LDA gives Pb3Ge2Si (P3m1) (pressure: 1.5 GPa) a volume per atom of 28.0 Å^3/atom.
PBE predicts that VTa4C5 (I4/mmm) has a calculated bandgap energy of 0.00 eV.
GW (G0W0 from PBE) predicts that In3GaSe3S (P3m1) (+1.5% biaxial strain in the (0001) plane) has a calculated minimum vertical band gap of 0.746 eV.
PW91 predicts that Li2PbSi (P63/mmc) (remark: doubtful) has a near-Fermi-level density of states (DOS, window half-width ≈ 0.2 eV) of 0.360 states/eV per atom.
LDA gives Co2SrP2 (I4/mmm) a net magnetic moment μ of 0.04 μB per atom.
PBE predicts that Co9NbTaTi (Amm2) has an enthalpy of formation of -0.22 eV per atom.
PBEsol predicts that SnCs2GeI6 (P4/m) has a calculated bandgap energy of 0.16 eV. Experimentally, SnCs2GeI6 (alloy, R3m) has a band gap of 1.5 eV (film, optical absorption).
PBEsol predicts that HfKCsF6 (P3m1) (under biaxial strain of +2.4% in the (0001) plane) has a lattice strain perpendicular to the (0001) planes of -1.826 %.
PBEsol gives Ca2HfMnBi4 (P-4m2) (+0.75% biaxial strain in the (001) plane) a lattice strain perpendicular to the (001) planes of -0.770 %.
MACE-MPA-0 (machine-learned potential) gives GaN (P63/mmc) a volume per atom of 9.7 Å^3/atom. Experiment gives GaN (P63mc) a volume of 11.52 Å³/atom (diffraction).
PBE+U gives CrCdMgO4 (Imma) a net magnetic moment μ of 0.29 μB per atom.
rev-vdW-DF2 predicts that AsTe (Fm-3m) (-0.5% biaxial strain in the (001) plane) (remark: without LO-TO splitting) has an ω_max(Γ) of 138 1/cm.
PET-OMat-S (machine-learned potential) gives Fe3InO6 (R3) a volume per atom of 11.2 Å^3/atom.
PET-MAD-S 1.6 (machine-learned potential) predicts that wurtzite InN (P63mc) (-1.5% uniaxial strain along [0001], other dimensions held) (remark: without LO-TO splitting) has an ω_max(Γ) of 579 1/cm. In experiments on InN (F-43m), the highest zone-centre phonon is 457 cm⁻¹ (film, Raman scattering).
PET-OMat-S (machine-learned potential) predicts that Ag2PbSnS4 (C2/m) (remark: without LO-TO splitting) has an ω_max(Γ) of 243 1/cm.
PBE predicts that Pt4GeSi (C2/m) has an average Pt-site bond length (first coordination sphere) of 2.920 angstrom.
PBEsol gives Mo2WZrN4 (P2/m) (pressure: 3 GPa) a calculated bandgap energy of 0.00 eV.
SevenNet-0 (machine-learned potential) predicts that K4AsF (R-3m) (remark: doubtful: it relaxed to a cell whose proportions differ from the given one's by over 8%) has a C11 of 21.18 GPa, a C12 of 15.28 GPa, a C13 of 17.53 GPa, a C33 of 33.55 GPa and a C44 of 6.66 GPa.
PET-OMAD-S (machine-learned potential) gives SnNb2WS8 (C2/m) a lowest optical phonon frequency at Γ (imaginary shown as negative) of 41.16 1/cm.
GW (G0W0 from PBE) gives Al2PAs (R3m) (uniaxial strain ε = +3% along [0001]) a calculated minimum vertical band gap of 2.908 eV.
PBE predicts that ZnMg6O7 (R-3m) (uniaxial strain ε = -1.6% along [0001]) has an electron effective mass m* of 0.43 m_0.
CHGNet 0.3.0 (machine-learned potential) predicts that MgPbLi2P2O8 (P-3) (uniaxial strain ε = +0.8% along [11-20]) has a volume per atom of 11.3 Å^3/atom.
SCAN predicts that Zn3InAlO6 (R3m) has a calculated minimum vertical band gap of 0.647 eV.
BLYP predicts that Ta2NbSi6 (C222) has a near-Fermi-level density of states (DOS, window half-width ≈ 0.2 eV) of 0.369 states/eV per atom.
PBE predicts that CdPbP2 (P-4m2) (at 2 GPa) has a lowest optical phonon frequency at Γ (imaginary shown as negative) of 45.59 1/cm.
PBE predicts that rhombohedral double perovskite BiBa2SbO6 has an a of 6.143 angstrom, a unit-cell parameter c of 14.84 angstrom, a density of 7.205 g/cm³ and a nearest-neighbor distance averaged over all atoms of 2.205 angstrom. Experimentally, it has a = 6.059, c = 14.781 Å (diffraction).
r²SCAN gives RhRu2 (Cmcm) (uniaxial strain ε = -0.8% along [100]) an a of 2.684 angstrom, a lattice parameter b of 14.11 angstrom, a unit-cell parameter c of 4.293 angstrom, a density of 12.46 g/cm³, a nearest-neighbor distance averaged over all atoms of 2.643 angstrom and a min. Rh–1NN distance of 2.643 angstrom.
PBEsol predicts that VNbSe5 (Cm) has a near-Fermi-level density of states (DOS, window half-width ≈ 0.2 eV) of 0.421 states/eV per atom, a near-EF spin polarization of 46.13 % and a largest local magnetic moment (spin contribution) of 0.821 μB.
PBE predicts that MgO (uniaxial strain ε = +0.75% along [110]) has a lowest optical phonon frequency at Γ (imaginary shown as negative) of 361.0 1/cm, an average electronic part of the relative permittivity of 3.170 and a static refractive index n(0) averaged over directions of 1.780. When unstrained MgO (Fm-3m) is measured, the refractive index is 1.7 (at 2200 nm, 298 K). When unstrained MgO (cubic, Fm-3m) is measured, the electronic permittivity is 2.964.
LDA predicts that Na2Hg2CS (P-6m2) has a volume per atom of 19.8 Å^3/atom.
r²SCAN predicts that Mo3NbC2N2 (P3m1) (under biaxial strain of +2.4% in the (0001) plane) has a near-Fermi-level density of states (DOS, window half-width ≈ 0.2 eV) of 0.288 states/eV per atom, an E(ε) − E(0) of 25.88 meV per atom and a mean in-plane normal stress in the tension-positive convention of 15.40 GPa.
rev-vdW-DF2 predicts that SnGe3Se2S2 (Pm) (+3% biaxial strain in the (001) plane) has an a of 4.466 angstrom, a lattice parameter b of 3.989 angstrom, a unit-cell parameter c of 10.87 angstrom, a density of 4.793 g/cm³, a nearest-neighbor distance averaged over all atoms of 2.516 angstrom and a min. Se–1NN distance of 2.626 angstrom.